TlAlSSe (space group R3m), on the lattice of TlGaSSe by DFT-PBEsol => lowest optical phonon at the zone centre (negative if imaginary) 45.95 cm⁻¹
SnBaS2 (space group P2_1/c, monoclinic), -1% uniaxial strain along [010] by DFT-r2SCAN => hole mass (harmonic mean over directions) 0.518 m_e, energy relative to the unstrained cell 0.403 meV/atom, uniaxial stress, positive in tension -0.443 GPa
Bi6YNa (space group P4/mmm, tetragonal) by PET-OMAD-S (machine-learned potential) => bulk modulus 51 GPa
MoWSe4 (space group P-6m2, hexagonal), +1% biaxial strain in the (0001) plane by GLLB-SC => calculated smallest direct gap 1.528 eV [experiment: unstrained MoWSe4 (alloy, P63/mmc): smallest direct gap 1.6 eV (80 K, reflectance)]